First-principles data

BLYP predicts that CdCN2 (R-3m) has an atomic volume of 14.3 Å3/atom. In the lab, it shows a volume of 13.10 Å³/atom (diffraction).

MACE-MPA-0 (machine-learned potential) predicts that La3ZnCdSn2 (Imm2) has an atomic volume of 30.0 Å3/atom.

PET-MAD-S 1.6 (machine-learned potential) predicts that TiCuGe (P6̄2m) has an atomic volume of 14.4 Å3/atom.

r2SCAN+D3(BJ)-ATM+SOC gives Hf2ZrRuN4 (P-6m2) a formation energy from the elements of -1.11 eV/atom.

LDA predicts that ordered Hf₀.₅Ti₀.₅O₂ (I4₁/amd) has an atomic volume of 11.7 Å3/atom.

r2SCAN+SOC gives ZrAgPdAl (I4̄m2) (cell parameters taken from ZrRhPdAl) an electronic DOS in a window of about ±0.2 eV centered on the Fermi energy of 0.411 states/eV per atom and an average Fermi velocity of 3.672 10⁵ m/s.

optB86b-vdW predicts that Ga₅N₂As₂Sb (R3m) has a theoretical E_gap of 0.00 eV.

HSE06 predicts that Cd₂MgSSe₂ (P3m1) has a unit cell dimension a of 7.344 angstrom, a b lattice parameter of 4.241 angstrom, a c lattice constant of 10.35 angstrom, a volumetric mass density of 4.523 g/cm³, an average nearest-neighbor distance of 2.553 angstrom and a ⟨dNN⟩ for Mg of 2.446 angstrom.

r2SCAN+rVV10 predicts that PdNi₂Al (P4/mmm) has an atomic volume of 12.1 Å3/atom.

r2SCAN predicts that Ca₂Zn₂Sb₂O (P6₃/mmc) has a formation energy from the elements of -1.23 eV/atom.

r2SCAN+SOC predicts that ordered In₀.₂₅Al₀.₇₅P₀.₅Sb₀.₅ (Cm) ((001) biaxial strain, ε = -1%) has an energy relative to the unstrained structure of 1.931 meV per atom and a direction-averaged in-plane stress σip (positive for tension) of -1.208 GPa.

PBEsol+U gives BaLaTi₂O₅ (P4/mmm) an electronic DOS in a window of about ±0.2 eV centered on the Fermi energy of 0.365 states/eV per atom.

PET-MAD-S 1.6 (machine-learned potential) predicts that AuBeAs (P6₃mc) has a formation energy from the elements of -0.04 eV/atom.

PET-OMat-S (machine-learned potential) gives NbNi (Pmma) a formation energy from the elements of -0.14 eV/atom. In the lab, NbNi (phase not stated) shows a formation enthalpy of -45.2 kJ/mol.

r2SCAN+SOC gives α-O (C2/m) (at 3 GPa) a theoretical E_gap of 2.20 eV.

TPSS predicts that Sr2PtPd (Fm-3m) has an electronic DOS in a window of about ±0.2 eV centered on the Fermi energy of 0.163 states/eV per atom.